| Compound | Symmetry | System | experiment | Functional | Remark | Result |
|---|---|---|---|---|---|---|
| tetragonal NiPt₃Zn₄ | I4/mmm | - | - | r2SCAN | - | G-modulus 71 GPa; tensile modulus 189 GPa |
| ScC | Pnma | - | - | r2SCAN | - | E_form -0.59 eV per atom |
| orthorhombic BiIO₃Te | Pnma | - | - | r2SCAN+D4 | - | magnetic moment per atom 0.00 μB/atom |
| tetragonal ordered GaSb₀.₅P₀.₅ | I4̄2d | (110) surface | - | r2SCAN | - | specific surface energy 0.68 J/m^2 |
| tetragonal CoO₁₀Ta₃Ti | P4₂nm | - | - | r2SCAN | - | density 7.90 g/cm3; decomposition energy ΔE_d (compound minus competing phases) 51 meV per atom; energy of cohesion 6.98 eV per atom |
| trigonal dirubidium telluride | P3̄m1 | - | - | r2SCAN+rVV10 | - | volume per atom 43.5 Å3/atom |
| monoclinic Cu₂O₁₁Ta₄ | P2₁/c | - | - | r2SCAN | - | G-modulus 49 GPa; tensile modulus 136 GPa |
| BN | P63/mmc | - | formation enthalpy = -254.4 kJ/mol (hexagonal, 298 K) | r2SCAN+rVV10 | - | E_form -1.40 eV per atom |
| rhombohedral Al₂CoO₆V | R3 | (202̄5) surface | - | r2SCAN | may be polar | specific surface energy 1.42 J/m^2 |
| trigonal Co₃GeMn₂ | P3̄m1 | - | - | r2SCAN | - | G-modulus 115 GPa; tensile modulus 292 GPa |
| hexagonal GeSb₃Ti₅ | P6₃/mcm | - | - | PBEsol | - | G-modulus 77 GPa; tensile modulus 192 GPa |
| tetragonal Br₁₀Ca₅F₁₀GaRb₉ | I4 | - | - | r2SCAN+rVV10 | - | magnetic moment per atom 0.00 μB/atom |
| La4Ni2ThTe8 | I-4 | - | - | r2SCAN+rVV10 | - | magnetic moment per atom 0.00 μB/atom |
| YScS3 | Pnma | (121) surface | - | r2SCAN+rVV10 | - | specific surface energy 0.90 J/m^2 |
| Al2VO4 | P4122 | - | - | r2SCAN+U | - | magnetic moment per atom 0.00 μB/atom |
| monoclinic La₄O₁₈W₃Zn₃ | C2 | - | - | HSE06 | - | E_form -2.59 eV per atom |
| YNi3B2 | P6/mmm | - | - | r2SCAN | - | density 7.19 g/cm3; decomposition energy ΔE_d (compound minus competing phases) 73 meV per atom; energy of cohesion 5.53 eV per atom; electronic density of states at the Fermi level N(E_F) 0.62 per eV per atom |
| tetragonal CrF₄Sr | I4/mcm | - | CrF4Sr (I-4c2): density = 4.07 g/cm³ (X-ray density, X-ray diffraction) | r2SCAN+rVV10 | - | density 4.14 g/cm3; decomposition energy ΔE_d (compound minus competing phases) 24 meV per atom; energy of cohesion 5.05 eV per atom |
| tetragonal Bi₂Mg₅Se₂ | I4̄2d | - | - | r2SCAN+rVV10 | - | E_form -0.79 eV per atom |
| tetragonal Al₆O₁₃SiTl₄ | I4̄c2 | - | - | r2SCAN | - | K_0 43 GPa |
| trigonal CsIrO₈S₂ | P3̄ | - | - | HSE06 | - | calculated minimum direct energy gap 4.42 eV; calculated band gap including spin-orbit coupling 4.30 eV; density 4.67 g/cm3; decomposition energy ΔE_d (compound minus competing phases) -29 meV per atom |
| monoclinic Fe₄Lu₃Si₈Tb | Pm | face: (1 0 0) | - | r2SCAN | - | relative area of the {100} form in the equilibrium morphology 16 % |
| monoclinic Sb₂Te₂₀Tm₁₁ | P2/m | neutral missing Te atom, tellurium chemical potential at its upper limit | - | r2SCAN+rVV10 | - | formation enthalpy 0.52 eV |
| monoclinic titanium sesquioxide | C2/c | - | - | r2SCAN+U+rVV10 | the magnetic order is undecided | magnetic moment per atom 0.00 μB/atom |
| BaIr2P2 | P3221 | - | - | r2SCAN+rVV10 | - | calculated bandgap energy 0.26 eV |
| hexagonal LaNb₃O₆ | P6₃22 | - | - | r2SCAN | - | magnetic moment per atom 0.00 μB/atom |
| hexagonal disodium telluride | P6₃/mmc | against: water | - | DD-RSH-CAM | - | calculated E_g (DD-RSH-CAM) 3.49 eV |
| In | Cmce | - | In (I4/mmm): volume = 26.02 Å³/atom (diffraction) | r2SCAN+rVV10 | - | volume per atom 28.2 Å3/atom |
| Ca2MgSeS2 | P3m1 | (01-13) surface | - | r2SCAN | - | specific surface energy 0.60 J/m^2 |
| rhombohedral GeNiO₃ | R3̄ | - | - | r2SCAN+U | - | magnetic moment per atom 0.00 μB/atom |
| trigonal zirconium(IV) selenide | P3̄c1 | anion: Se | - | optB86b-vdW | - | hydrolysis energy (forming H₂Se) -0.56 eV per H₂O |
| ScGa5(BO3)6 | P-3 | - | - | r2SCAN | - | density 4.69 g/cm3; decomposition energy ΔE_d (compound minus competing phases) 2 meV per atom; energy of cohesion 6.05 eV per atom |